Formula & Symmetry & System & experiment & Method & Remark & Result \\
\hline
Ti₂IrAl₅ & C2/m & - & - & HSE06 hybrid DFT & - & calculated band-gap energy 0.00 eV \\
V₃S & I4̄2m & - & - & r2SCAN meta-GGA & - & formation energy from the elements -0.63 eV/atom \\
Ca₂Ti₂SnO₈ & C2/m & -1.5% uniaxial strain along [001] & - & DFT (PBEsol) & - & calculated lowest direct band-gap energy E_dir 3.182 eV \\
hcp Ru & P63/mmc & - & volume = 13.57 Å³/atom (diffraction) & MS2 & - & atomic volume 13.4 Å3/atom \\
Fe₂Ga₂Se₅ & P3̄m1 & on the lattice of Fe2Ga2S5 & - & rVV10 & - & calculated band-gap energy 0.00 eV \\
Ba₄Zn₂Al & R3̄m & - & - & mBEEF & - & density of states N(E) averaged over approximately E_F ± 0.2 eV 0.847 states/eV per atom \\
UPdAs₂ & P4/nmm & - & - & r²SCAN-L & doubtful: it includes the strain energy of another functional's geometry & formation energy from the elements -0.73 eV/atom \\
Cr4PdAlS8 & F-43m & spins up-up-down-down & - & DFT (PBEsol) & - & average nearest-neighbour interatomic distance 2.305 angstrom \\
ordered Zn₀.₅Hg₀.₅S₀.₂₅Se₀.₇₅ & R3m & on the lattice of Cd2Hg2SSe3 & - & HSE06 hybrid DFT & - & calculated lowest direct band-gap energy E_dir 0.376 eV \\
IrCoAl₂ & P4/mmm & on the lattice of IrCoGa2 & - & r2SCAN meta-GGA & - & net magnetization 0.11 Bohr magnetons per atom \\
Li₂CdSiS₂Se₂ & Pm & - & - & SevenNet-l3i5 (machine-learned potential) & - & K_0 36 GPa \\
B2 AgCd & - & - & - & DFT (PBEsol) & without LO-TO splitting & highest-frequency Γ mode without LO–TO splitting 138 cm-1 \\
Co3Mn & P-6m2 & - & Co0.75Mn0.25 (alloy, Fm-3m): saturation moment per atom = 0.5 μB (magnetisation) & DFT (PBEsol) & doubtful & net magnetization 0.67 Bohr magnetons per atom \\
Pd₄Ag & R3̄m & -1% uniaxial strain along [11-20] & - & EAM (force field) & - & E(ε) − E(0) 0.657 meV/atom; σ_uniaxial (tensile > 0) -1.431 GPa \\
Cd₅ZnS₄TeSe & Pm & - & - & DFT-LDA & - & calculated lowest direct band-gap energy E_dir 0.172 eV \\
Ir₃Ni₂Cu & P4mm & - & - & PET-OMat-S (machine-learned potential) & - & second-order elastic constant C44 138.8 GPa; ν (Hill average) 0.295; longitudinal sound speed in the polycrystalline material 4.832 km/s; transverse elastic wave velocity in the polycrystal 2.605 km/s; Θ_D (elastic) 368.4 K \\